- tetragonal In2 S4 Zn1 (I-4): GGA-PBE formation energy -0.63 eV per atom
- hexagonal Ag1 K5 Se3 (P-62m): r²SCAN mass density 2.733 g/cc, nearest-neighbor distance averaged over all atoms 2.985 Å, unit-cell edge length a 8.883 Å, c-axis length 4.803 Å, average Ag-site bond length (3 nearest neighbors) 2.619 Å
- cubic Bi1 O6 Pb2 Ta1 (Fm-3m): DFT-LDA mean atomic volume 15.1 Å³ per atom
- orthorhombic Ge3 O8 Zr1 (C222), in the unit cell of ZrTi3O8: GGA-PBE (remark: doubtful) reciprocal of the direction-averaged inverse hole effective mass 3.625 m₀
- GaAl7P8 (Pm), -1% uniaxial strain along [010]: LAK reciprocal of the direction-averaged inverse hole effective mass 0.482 m₀
- zinc-blende SiGe (F-43m): GGA-PBEsol mean atomic volume 21.3 Å³ per atom
- trigonal N2 Si1 Zn1 (P3m1): PET-OMAD-S (machine-learned potential) (remark: without LO-TO splitting) highest-frequency Γ mode without LO–TO splitting 999 cm^-1
- hexagonal Mo1 N6 Nb5 (P-6m2), -1% (0001) biaxial strain: DFT-LDA mean atomic volume 10.0 Å³ per atom
- monoclinic N4 O1 S1 Ti4 (Cm), +2.25% shear, axes [001] and [010]: GGA-PBE reciprocal of the direction-averaged inverse hole effective mass 3.285 m₀
- Cd1 Ge1 I4, 2D slab: PET-OMat-S (machine-learned potential) (remark: without LO-TO splitting) highest-frequency Γ mode without LO–TO splitting 164 cm^-1
- cubic Ag1 Fe1 Ge1 Mn1 (F-43m): GGA-PBEsol formation energy 0.28 eV per atom
- tetragonal Al4 La1 (I4/mmm): r2SCAN+rVV10 mean density of states in a window of roughly ±0.2 eV centred on EF 0.473 states/eV per atom
- tetragonal Co2 Fe1 Ni1 (P4/mmm), -1% (100) biaxial strain: GGA-PBE mean density of states in a window of roughly ±0.2 eV centred on EF 0.895 states/eV per atom, mean Fermi speed 3.068 10⁵ m/s, spin polarization near EF -56.24 %, maximum spin magnetic moment on a single atom 2.620 μB
- trigonal Cd1 Mg1 S3 Zn1 (P3m1): GGA-PBE mean atomic volume 23.0 Å³ per atom
- Si2N2O (Cmc21), +3% biaxial strain in the (001) plane, other dimensions held: MACE-MPA-0 (machine-learned potential) min. optical phonon freq. at Γ (imag. as negative) 181.9 cm^-1
- tetragonal Ce1 O1 P1 Ru1 (P4/nmm), at 15 GPa: GGA-PBE (remark: doubtful: the run may have ended in a false, metastable or unconverged electronic or spin state) maximum spin magnetic moment on a single atom 0.000 μB
- rhombohedral Li2 O6 Sb1 Ta1 (R-3): CHGNet 0.3.0 (machine-learned potential) min. optical phonon freq. at Γ (imag. as negative) -101.7 cm^-1
- HfZrSiGeO8 (I-4m2), +2.4% biaxial strain in the (001) plane: HSE06@PBE theoretical Eg^dir 6.464 eV
- InGaAl3Sb5 (Imm2): revPBE+D3(BJ) reciprocal of the direction-averaged inverse hole effective mass 0.123 m₀
- FeCoPdNi (Pmmm): GGA-PBEsol net magnetic moment μ 1.38 Bohr magnetons per atom [lab value: Fe0.25Co0.25Ni0.25Pd0.25 (alloy, Fm-3m): saturation moment per atom 1.458 μB (50 K, isothermal magnetization curve)]
- FeIrP (Amm2): GGA-PBE maximum spin magnetic moment on a single atom 2.353 μB
- tetragonal Al2 Ga1 N4 Y1 (I4/mmm): GGA-PBEsol theoretical Eg^dir 1.683 eV
- orthorhombic S8 Ti3 Zr1 (C222), -0.5% (001) biaxial strain: GGA-PBE mean atomic volume 21.1 Å³ per atom
- rhombohedral Cd5 S4 Se1 (R3m): GGA-PBEsol reciprocal of the direction-averaged inverse hole effective mass 0.290 m₀